CsBC4N4 (I41/a): theory against experiment

Volume
- calculated, r2SCAN: 20.48 Å³/atom
- experiment: 20.44 Å³/atom (293 K, diffraction)

Lattice constant a
- calculated, r2SCAN: 7.35 Å
- experiment: 7.3 Å (X-ray diffraction)

Lattice constant c
- calculated, r2SCAN: 15.2 Å
- experiment: 15.34 Å (293 K, diffraction)